1. CdTe, vacancy-arsenic pair (v_Cd–As_Te): r²SCAN (remark: As_Te–v_Cd(+2) can rearrange into a lower defect; As_Te–v_Cd can rearrange into a lower defect) metastable (2+/+) level relative to the valence band maximum 0.37 eV
2. NiCrO4(0 1 1) surface (Cmcm, orthorhombic), 4 O termination above Cr: r2SCAN+U μ_loc (topmost Ni atoms) 1.63 μ_B
3. Sr6ScAl(BO3)6 (R-3, rhombohedral), lanthanum at the strontium position: r2SCAN with HSE06 band edges (remark: further charges may be stable) number of unpaired electrons per defect of charge +1 0.00, number of unpaired electrons per defect of charge 0 1, number of unpaired electrons per defect of charge -1 0.00, number of unpaired electrons per defect of charge -3 0.00
4. SrCu2(BO3)2(1 0 1) surface (I-42m, tetragonal), CuO2 termination above O, from the bulk band edges: r²SCAN electron affinity (EA) 3.70 eV
5. NaCa2Si3O8(OH) (P-1, triclinic), aluminum at the silicon position, 2i site at (0.15, 0.55, 0.78), under the growth conditions most favorable for the defect: r2SCAN with HSE06 band edges formation energy ΔE_f with the Fermi level at the center of the bandgap -0.13 eV
6. EuCu5 (P6/mmm): r²SCAN Eu local moment 6.73 μ_B; vs experimental value: ordered moment = 7 μB (single crystal, for Eu, 2 K, saturation magnetisation)
7. Cd3Te2Se (Cc), Te vacancy, site 4a at 0.38 0.25 0.64, in the growth that favours it most: r2SCAN+rVV10 with HSE06 band edges (remark: further charges may be stable) formation energy ΔE_f with the Fermi level at the center of the bandgap 1.56 eV
8. Ba2AgAl (R3m, rhombohedral): r2SCAN+rVV10 shortest Ag–Al bond length 2.75 Å, shortest Ba–Ag bond length 3.48 Å, shortest Ba–Al bond length 3.48 Å